Formula, Space group, System, Theory, Remark, Result, measured
SrMgPt2Al, I-4m2, on the lattice of CaMgPt2Al, PBEsol, -, density of states within about 0.2 eV of the Fermi level 0.386 states/eV per atom, -
Co2AlSi2, P-3m1, +3% biaxial strain in the (0001) plane, LDA, -, "density of states within about 0.2 eV of the Fermi level 0.329 states/eV per atom; energy relative to the unstrained cell 24.29 meV/atom; mean in-plane stress, positive in tension 10.43 GPa", -
CoRh2Ir, "I-4m2, no. 119", -, LDA, -, density of states within about 0.2 eV of the Fermi level 1.408 states/eV per atom; mean Fermi velocity 3.513 10⁵ m/s; spin polarisation near the Fermi level -5.62 %; largest spin moment on one atom 1.374 μB, -
CaGeO, P4/nmm, on the lattice of CaGeN, HSE06, -, density of states within about 0.2 eV of the Fermi level 0.221 states/eV per atom, -
zinc-blende CoN, -, pressurized to 9 GPa, PBEsol, -, density of states within about 0.2 eV of the Fermi level 0.685 states/eV per atom; mean Fermi velocity 5.156 10⁵ m/s, -
Hf2Ga, I4/mcm, -, vdW-DF-C09, -, density of states within about 0.2 eV of the Fermi level 0.954 states/eV per atom, -
1T-NbTe2, "P-3m1, no. 164", pressurized to 0.5 GPa, r²SCAN, -, density of states within about 0.2 eV of the Fermi level 0.621 states/eV per atom; mean Fermi velocity 4.619 10⁵ m/s, -
Sr2RuGa, "R3m, no. 160", -, M06-SX, -, density of states within about 0.2 eV of the Fermi level 0.740 states/eV per atom; mean Fermi velocity 4.024 10⁵ m/s, -
Au3O, "P-31m, no. 162", -, r2SCAN+SOC, -, density of states within about 0.2 eV of the Fermi level 0.252 states/eV per atom, -
AlNb2B6, "P6/mmm, no. 191", -, HSEsol, -, density of states within about 0.2 eV of the Fermi level 0.203 states/eV per atom, -
V6N, "P-31m, no. 162", -, PBEsol, -, density of states within about 0.2 eV of the Fermi level 1.349 states/eV per atom, -
Zr2CuAs4, P-4m2, +0.75% biaxial strain in the (001) plane, OFR2, -, density of states within about 0.2 eV of the Fermi level 0.236 states/eV per atom, -
In3Ga2Bi2, "C2/m, no. 12", -, OFR2, doubtful: it relaxed to a cell whose proportions differ from the given one's by over 8%, density of states within about 0.2 eV of the Fermi level 0.432 states/eV per atom, -
Ir3Au, "R-3m, no. 166", +1% (0001) biaxial strain, r²SCAN, -, "density of states within about 0.2 eV of the Fermi level 0.883 states/eV per atom; mean Fermi velocity 5.441 10⁵ m/s; energy relative to the unstrained cell 5.705 meV/atom; mean in-plane stress, positive in tension 5.846 GPa", -
BaAu2In2, "I4/mmm, no. 139", -, HSE12s, -, density of states within about 0.2 eV of the Fermi level 0.494 states/eV per atom; shear modulus (Hill average) 19.11 GPa; Young's modulus (Hill average) 51.27 GPa; elastic constant C11 78.96 GPa; elastic constant C12 29.97 GPa; elastic constant C13 48.62 GPa, -
hcp Ni, P63/mmc, -, LDA, -, density of states within about 0.2 eV of the Fermi level 1.922 states/eV per atom; spin polarisation near the Fermi level -82.23 %; largest spin moment on one atom 0.584 μB, "Ni (Fm-3m): ordered moment 0.6 μB (for Ni, reduced to saturation at 0 K)"
Sc3Ni2Ga, "P4/mmm, no. 123", -, HISS, -, density of states within about 0.2 eV of the Fermi level 0.408 states/eV per atom, -
FeSi, "Pm-3m, no. 221", -2% (110) biaxial strain, HSE12s, "doubtful: the average over energy may be far from the value at the Fermi level itself, and can even change the other way", density of states within about 0.2 eV of the Fermi level 0.040 states/eV per atom, -
dhcp Pd, -, -0.8% uniaxial deformation along [11-20], PBEsol, -, "density of states within about 0.2 eV of the Fermi level 2.129 states/eV per atom; mean Fermi velocity 2.425 10⁵ m/s; energy relative to the unstrained cell 0.403 meV/atom; uniaxial stress, positive in tension -1.304 GPa", -
SrAuCuSi2, "I-4m2, no. 119", +0.8% uniaxial deformation along [001], MS0, -, "density of states within about 0.2 eV of the Fermi level 0.295 states/eV per atom; energy relative to the unstrained cell 0.404 meV/atom; uniaxial stress, positive in tension 0.915 GPa", -
HfInSe, "P4/nmm, no. 129", -, vdW-DF3-opt2, -, density of states within about 0.2 eV of the Fermi level 0.415 states/eV per atom, -
HfTiAu2, P4mm, -2.25% biaxial strain in the (001) plane, HSE12, -, "density of states within about 0.2 eV of the Fermi level 0.337 states/eV per atom; mean Fermi velocity 6.471 10⁵ m/s; energy relative to the unstrained cell 12.67 meV/atom; mean in-plane stress, positive in tension -4.895 GPa", -
L12 TiCo3, Pm-3m, -, MN15-L, doubtful, density of states within about 0.2 eV of the Fermi level 0.825 states/eV per atom; mean Fermi velocity 2.938 10⁵ m/s; spin polarisation near the Fermi level -88.19 %; largest spin moment on one atom 1.493 μB, -
Ir2CuZn3, "Cmmm, no. 65", using the Ir2AuZn3 cell parameters, LDA, -, density of states within about 0.2 eV of the Fermi level 0.215 states/eV per atom, -
Y3Cu2Al, "P4/mmm, no. 123", -, rev-vdW-DF2, -, density of states within about 0.2 eV of the Fermi level 0.623 states/eV per atom, -
ZnSn5, "Cmmm, no. 65", -, AM05, -, density of states within about 0.2 eV of the Fermi level 0.519 states/eV per atom, -
Ti4RuAlN2, "P-6m2, no. 187", -, PBEsol, -, density of states within about 0.2 eV of the Fermi level 0.576 states/eV per atom; shear modulus (Hill average) 69.34 GPa; Young's modulus (Hill average) 186.3 GPa; elastic constant C11 379.9 GPa; elastic constant C12 107.7 GPa; elastic constant C13 108.7 GPa, -
La2NiP2, "I4/mmm, no. 139", +1.5% (100) biaxial strain, r²SCAN, -, "density of states within about 0.2 eV of the Fermi level 0.262 states/eV per atom; energy relative to the unstrained cell 4.376 meV/atom; mean in-plane stress, positive in tension 1.855 GPa", -
BaSnZnSb2, Cmc21, -, vdW-DF3-opt2, -, density of states within about 0.2 eV of the Fermi level 0.129 states/eV per atom, -
Y4Au3Li, "P4/mmm, no. 123", +2.4% (001) biaxial strain, HSEsol, -, "density of states within about 0.2 eV of the Fermi level 0.492 states/eV per atom; energy relative to the unstrained cell 11.99 meV/atom; mean in-plane stress, positive in tension 3.110 GPa", -
WAlS4, "Cmmm, no. 65", under +3.6% shear between [100] and [001], HSE06, -, density of states within about 0.2 eV of the Fermi level 0.440 states/eV per atom; energy relative to the unstrained cell 5.369 meV/atom; shear stress 2.515 GPa, -
Sr2AuSi, "Amm2, no. 38", -, vdW-DF3-opt1, -, density of states within about 0.2 eV of the Fermi level 0.567 states/eV per atom; mean Fermi velocity 3.558 10⁵ m/s, -